{"formula": "BeTiN2", "sg": "P-3m1", "xc": "r2SCAN meta-GGA", "ΔHf [eV per atom]": -1.42}
{"formula": "MoBrCl2", "sg": "Cmc21", "xc": "r²SCAN+rVV10", "highest magnetic moment on any atom [μ_B]": 1.97, "Js [T]": 0.00, "energy of the lowest non-ferromagnetic order relative to the ferromagnetic state [meV per magnetic atom]": -66}
{"formula": "UHf2N2", "sg": "R-3m", "xc": "r2SCAN meta-GGA", "volume [Å³ per atom]": 15.2}
{"formula": "V2O(PO4)", "sg": "I41/amd", "xc": "GGA-PBE", "net magnetization [μ_B/atom]": 0.00, "observed": "VP0.5O2.5 (alloy, C2/c): saturation moment per atom 0.0675 μB (2 K, magnetisation)"}
{"formula": "Cs3BiCl6", "sg": "I4/m", "xc": "HSE06 hybrid DFT", "theoretical electronic band gap [eV]": 5.04}
{"formula": "LaNi5Si2P", "sg": "Cmcm", "xc": "r2SCAN meta-GGA", "theoretical electronic band gap [eV]": 0.00}
{"formula": "Zr5GeSb3", "sg": "P63/mcm", "xc": "r2SCAN meta-GGA", "ΔHf [eV per atom]": -0.89}
{"formula": "UCo3B2", "sg": "P6/mmm", "xc": "r2SCAN meta-GGA", "mass density [g/cc]": 11.35, "energy relative to competing phases [meV per atom]": -47, "cohesive energy Ec [eV per atom]": 5.69, "density of states at the Fermi energy [per eV per atom]": 0.40}
{"formula": "Zr3Cd2B4", "sg": "P-3m1", "xc": "r2SCAN meta-GGA", "shear modulus G [GPa]": 70.6, "elastic modulus [GPa]": 181}
{"formula": "Pb3Te2Se", "sg": "P-3m1", "xc": "r²SCAN+rVV10", "ΔHf [eV per atom]": -0.54}
{"formula": "Ba2Sr2BiBr5", "sg": "Immm", "xc": "r²SCAN+rVV10", "remark": "the crystal is unstable", "ΔE for Br(s) release [eV per Br atom]": 2.83}
{"formula": "Ti5ZnGa2", "sg": "I4/mcm", "xc": "r2SCAN meta-GGA", "theoretical electronic band gap [eV]": 0.00}
{"formula": "Cs2AgP", "sg": "Cmcm", "xc": "r2SCAN meta-GGA", "ΔHf [eV per atom]": -0.42}
{"formula": "Cs3Au5Te4", "sg": "C2/m", "xc": "r²SCAN+rVV10", "net magnetization [μ_B/atom]": 0.00}
{"formula": "LiMnCl3", "sg": "P6322", "xc": "r²SCAN+U", "highest magnetic moment on any atom [μ_B]": 4.52, "Js [T]": 0.00, "energy of the lowest non-ferromagnetic order relative to the ferromagnetic state [meV per magnetic atom]": -22}
{"formula": "B3 AgBr", "xc": "HSEsol", "theoretical electronic band gap [eV]": 2.23, "observed": "AgBr (phase not stated): band gap 2.7 eV (single crystal, 4.2 K, indirect)"}
{"formula": "LiZnI3", "sg": "C2221", "xc": "r²SCAN+rVV10", "mass density [g/cc]": 4.33, "cohesive energy Ec [eV per atom]": 2.48}
{"formula": "Fe4HfN5", "sg": "P3m1", "xc": "r2SCAN meta-GGA", "ΔHf [eV per atom]": -0.50}
{"formula": "ScBe2", "sg": "P6/mmm", "xc": "GGA-PBE", "net magnetization [μ_B/atom]": 0.00}
{"formula": "Rb2LaIBr4", "sg": "R-3m", "xc": "HSEsol", "ΔHf [eV per atom]": -1.99}
{"formula": "TaMoSe4", "sg": "Pm", "xc": "r²SCAN+rVV10", "ΔHf [eV per atom]": -0.85}
{"formula": "VO2", "sg": "Imma", "xc": "r²SCAN+U", "ΔHf [eV per atom]": -2.43, "observed": "VO2 (monoclinic, P21/c): formation enthalpy -713.8 kJ/mol, or -2.466 eV/atom (298 K)"}
{"formula": "MnSb2", "sg": "I4/mcm", "xc": "r2SCAN meta-GGA", "ΔHf [eV per atom]": 0.00}
{"formula": "Tl2TiCl6", "sg": "Fm-3m", "xc": "HSE06 hybrid DFT", "theoretical smallest direct band-gap energy Eg,dir [eV]": 3.23}